Calculations on InAlN₂ (indium aluminum nitride) (space group R3m) (on the lattice of GaAlN2) with DFT (LDA) yield a mean electron mass of 0.22 electron masses.
With PBE+D3, we obtain for cubic ZnSe a volume of 22.7 Å³ per atom. Measurements on it find a volume of 22.76 Å³/atom (diffraction).